Compound, Space group, Case, Theory, Volume [Å³/atom], measured
hexagonal AuLaZn, P-6m2, -, PBEsol, 22.3, -
monoclinic Pb5SnTe6, C2/m, +1.5% (100) biaxial strain, N12, 34.2, -
Cd2Zn2SSe3, Amm2, -, CAM-B3LYP, 25.1, -
rock-salt PbSe, Fm-3m, +2.4% biaxial strain in the (110) plane, PBEsol, 29.3, "unstrained PbSe (Fm-3m): volume = 28.45 Å³/atom (120 K, diffraction)"
Y2C electride, R-3m, -, HSE12s, 23.1, volume = 22.71 Å³/atom (diffraction)
orthorhombic LiMgO4V, Cmcm, under 5 GPa pressure, PBEsol, 10.2, "LiMgO4V (Cmcm) at ambient pressure: volume = 10.80 Å³/atom (293 K, diffraction)"
Ga4NP2As, Cm, +1.2% biaxial strain in the (001) plane, r²SCAN, 18.5, -
K3Au2I, P4/mmm, -, vdW-DF3-opt1, 31.4, -
AuPbAs, P3m1, -, PBEsol, 23.6, -
LaZrSbO6, P312, -, PBEsol, 14.4, -
cubic O6RuSr2Ti, Fm-3m, -, TM, 12.1, -
rhombohedral Cd2SSe4Zn3, R3m, -, PBEsol, 23.9, -
tetragonal Al8CoTi2, P4/mmm, -, OFR2, 15.1, -
MgCdSi2Sb2As2, C2, -, r²SCAN, 26.8, -
trigonal AlBaHSn, P3m1, -, PET-OMat-S+D3(BJ) (machine-learned potential), 23.7, -
tetragonal AgInSn, P4_2/mmc, -, r2SCAN+D3(BJ)+SOC, 24.1, -
gamma-As2Rh2Sr, -, -, HSE06, 19.7, -
hexagonal Cu6GeLi, P-6m2, -, r²SCAN, 11.9, -
β-MoSi2, P6_222, -, PBEsol, 13.2, MoSi2 (I4/mmm): volume = 13.42 Å³/atom (diffraction)
half-Heusler PtSnZr, -, -1.5% axial strain in the [001] direction, PBEsol, 21.0, -
rhombohedral Pb4SSnTe4, R3m, -, PBEsol, 31.3, -
tetragonal Ta3Tl, P4/mmm, under 1.5 GPa pressure, r²SCAN, 18.8, -
B6Si, R-3m, -, HISS, 9.2, B6Si (Pm-3m): volume = 10.06 Å³/atom (diffraction)
orthorhombic C3GeSi4, Pmm2, +2% (001) biaxial strain, r2SCAN+SOC, 12.6, -
trigonal GeIn2Sb2Te7, P-3m1, -, r2SCAN+rVV10, 31.1, -
cubic Ag4InLa, F-43m, -, PBEsol, 20.4, -
orthorhombic ordered Hf0.75Ti0.25C, Pmmm, -, PET-OMAD-S (machine-learned potential), 11.7, -
hexagonal PbTe, P6_3/mmc, +1.2% (11-20) biaxial strain, r²SCAN, 35.8, unstrained PbTe (Fm-3m): volume = 29.18 Å³/atom (diffraction)
Cs2MgCl4, I4/mmm, -, PET-OMAD-S (machine-learned potential), 30.4, Cs2MgCl4 (Pnma): volume = 34.72 Å³/atom (diffraction)
tetragonal Br4Cs2Pd, I4/mmm, -, PET-OMAD-S (machine-learned potential), 40.9, -
tetragonal NbSbTa2, P4_2/mmc, -, PBEsol, 18.0, -
tetragonal ordered In0.2Ga0.8Bi, I-4m2, -, HSE06, 33.3, -